Computed values

Formula; Space group; System; Method; Result; experimental value
sigma-Ta2Al; P42/mnm; (301) surface; r²SCAN; surface energy 2.74 J/m2; -
Al2SbAs; I-42d; -; Boltzmann equation in r2SCAN+rVV10; "share of the lattice thermal conductivity that is tunnelling between modes at 300 K by the Boltzmann equation in r2SCAN 0.43 %; ratio of the best direction's lattice thermal conductivity to the worst's at 300 K by the Boltzmann equation in r2SCAN 1.09; lattice thermal conductivity in its worst direction at 300 K by the Boltzmann equation in r2SCAN 39.65 W/(m K); mean width of the phonons, as a share of their frequency, at 300 K by the Boltzmann equation in r2SCAN 0.24 %; mean lattice thermal conductivity in r2SCAN with dispersion forces at 300 K 42.01 W/(m K)"; -
cubic perovskite strontium ferrate(IV); Pm-3m; -; r²SCAN; bulk modulus 156 GPa; bulk modulus = 146 GPa
Hf6CoAl2; P-62m; -; r²SCAN; bulk modulus 124 GPa; -
SrNb8O14; Pbam; -; phonons at Γ and the response to a field (r2SCAN); "static permittivity, as AMSET was given it 43.3; polar phonon's effective energy 46 meV"; -
ordered Ta0.5Nb0.5CuAl; Amm2; (100) face; r²SCAN; surface energy 2.17 J/m2; -
ThNbSi3; P63/mmc; -; phonons alone in r2SCAN, at 300 K; mean free path of electrons at 300 K 9.9 nm; -
Nd4SbTe3; I4/mmm; -; r²SCAN; resistivity at 300 K 34.0 μΩ cm; -